First-principles data

DFT-r2SCAN gives As2CaO6 [P-31m] a static dielectric constant of 10.

DFT-r2SCAN predicts that HgCd(SCN)4 [I-4] has a static dielectric constant of 7.

DFT-HSE06 predicts that monoclinic FOSc [P2_1/c] has a static dielectric constant of 12.

r2SCAN+rVV10 gives LiBe2F5 [Ccc2] a static dielectric constant of 3.

r2SCAN+rVV10 predicts that HgRb2Te2 [C2/m] has a static dielectric constant of 7.

DFT-r2SCAN gives Ruddlesden-Popper Al2La2O7Sr [I4/mmm] a static dielectric constant of 22. Measurements on Al2La2O7Sr (alloy, I4/mmm) find a static permittivity of 18.8 (microwave dielectric measurement).

DFT-r2SCAN gives BaTeO3 [R3m] a static dielectric constant of 19. In the lab, BaTeO3 (phase not stated) shows a static permittivity of 10 (ceramic, microwave frequency).

DFT-HSE06 gives ClCsF2 [P6_3/mmc] a static dielectric constant of 7.